DFT results

Hf<sub>3</sub>WO<sub>8</sub> (space group Pmmm, no. 47) by vdW-DF-cx => theoretical band gap 0.00 eV
rock-salt LiCl, -1% axial strain in the [111] direction by HSE => theoretical band gap 7.62 eV [observed: unstrained LiCl (NaCl structure, Fm-3m): band gap = 9.5 eV (approximate value)]
CsBiO2 (space group R-3m) by PBE0@PBE => theoretical band gap 2.37 eV
ordered W<sub>0.75</sub>Mo<sub>0.25</sub>Ge<sub>0.75</sub>Si<sub>1.25</sub> (space group Cm, no. 8), +1.6% axial strain in the [001] direction by SCAN => theoretical band gap 0.00 eV
ordered YSc<sub>0.5</sub>In<sub>0.5</sub>N<sub>2</sub> (space group I4/mmm, no. 139), (110) biaxial strain, ε = +1% by PBE0 => theoretical band gap 1.85 eV
In<sub>6</sub>TeS<sub>5</sub>, 2D form, uniaxial strain of +1.5% parallel to the shortest primitive vector, no Poisson relaxation by HSE06@PBE => theoretical band gap 2.54 eV
ordered Zr<sub>0.5</sub>Ti<sub>0.5</sub>N (space group R-3m, no. 166), (0001) biaxial strain, ε = +1.6% by GGA-PBE => theoretical band gap 0.00 eV
sulvanite-type Cu<sub>3</sub>NbS<sub>4</sub> by HSE => theoretical band gap 2.68 eV
MnP-type NiSi, P = 5 GPa by GGA-PBE => theoretical band gap 0.00 eV [observed: NiSi (Pnma) at ambient pressure: band gap = 0 eV (a metal, no gap)]
SbTaC<sub>2</sub> (space group R3m, no. 160), at the lattice parameters of SbVC<sub>2</sub> by HSE03 => theoretical band gap 0.64 eV
LiOH (space group P4/nmm, no. 129), (001) biaxial strain, ε = +2% by GW (G0W0@PBE) => theoretical band gap 7.40 eV
YInAlN<sub>3</sub> (space group P3m1, no. 156) by HSEsol => theoretical band gap 2.62 eV
gamma-Si<sub>3</sub>N<sub>4</sub>, P = 16 GPa by HSE03 => theoretical band gap 4.59 eV [observed: Si3N4 (Fd-3m) at ambient pressure: band gap = 5.05 eV]
B<sub>4</sub>As<sub>3</sub>Sb (space group Cm, no. 8), (001) biaxial strain, ε = -3% by HSE06@PBE => theoretical band gap 1.05 eV
half-Heusler LiZnP, +1.5% axial strain in the [110] direction by GW (G0W0@PBE) => theoretical band gap 1.71 eV [observed: unstrained LiZnP (half-Heusler, F-43m): band gap = 2.04 eV]
ZrGeO<sub>4</sub> (space group Cmmm, no. 65) by GGA-PBE => theoretical band gap 1.08 eV
Hf<sub>2</sub>ZrCr<sub>2</sub>N<sub>5</sub> (space group I4/mmm, no. 139) by GGA-PBE => theoretical band gap 0.00 eV
In<sub>4</sub>AlGaSe<sub>3</sub>S<sub>3</sub> (space group Cm, no. 8) by r2SCAN+D3(BJ) => theoretical band gap 1.71 eV
Pb<sub>3</sub>HfTi<sub>2</sub>O<sub>9</sub> (space group Cmmm, no. 65) by mBJ => theoretical band gap 2.86 eV
ordered Sn<sub>0.25</sub>Ge<sub>0.5</sub>Si<sub>0.25</sub>O<sub>2</sub> (space group C2/m, no. 12), -1% axial strain in the [001] direction by HSE06@PBE => theoretical band gap 3.74 eV
ordered KCl<sub>0.5</sub>Br<sub>0.5</sub> (space group R-3m, no. 166) by LDA => theoretical band gap 4.48 eV
Ag<sub>3</sub>NaCl<sub>2</sub>Br<sub>2</sub> (space group R-3m, no. 166), P = 1 GPa by HSE => theoretical band gap 2.63 eV
D022 VPt<sub>3</sub>, -2% axial strain in the [110] direction by optB88-vdW => theoretical band gap 0.00 eV
Co<sub>2</sub>Ni<sub>5</sub>Al<sub>7</sub> (space group P2/m, no. 10), (010) biaxial strain, ε = +2.4% by LDA => theoretical band gap 0.00 eV
Sc<sub>5</sub>Al<sub>2</sub>N<sub>7</sub> (space group C2/m, no. 12), (001) biaxial strain, ε = -1% by WC => theoretical band gap 0.28 eV
rock-salt CsBr, P = 2 GPa by GW (G0W0@PBE) => theoretical band gap 7.08 eV [observed: CsBr (CsCl type, Pm-3m) at ambient pressure: band gap = 7.3 eV (mostly low-temperature values)]
LaPd2Ge2 (space group I4/mmm), at 2 GPa by GGA-PBE => theoretical band gap 0.00 eV [observed: LaPd2Ge2 (I4/mmm) at ambient pressure: band gap = 0 eV (a metal, no gap)]
ordered Mg<sub>0.75</sub>Zn<sub>0.25</sub>O (space group C2/m, no. 12), (001) biaxial strain, ε = +1.5% by PBE0@PBE => theoretical band gap 5.37 eV
NbW<sub>3</sub>S<sub>3</sub>Se<sub>5</sub> (space group Pm, no. 6), (001) biaxial strain, ε = +1.2% by GFN1-xTB (tight binding) => theoretical band gap 0.00 eV
CsSbP<sub>2</sub>O<sub>8</sub> (space group P-3, no. 147), ε = +1.6% along [0001], all other strain components zero by HSE06@PBE => theoretical band gap 5.08 eV
RbTlSnF<sub>6</sub> (space group P3m1, no. 156) by HSE06@PBE => theoretical band gap 6.23 eV
LaAlO<sub>3</sub> (space group P3m1, no. 156) by GGA-PBEsol => theoretical band gap 2.34 eV [observed: LaAlO3 (phase not stated): band gap = 5.8 eV]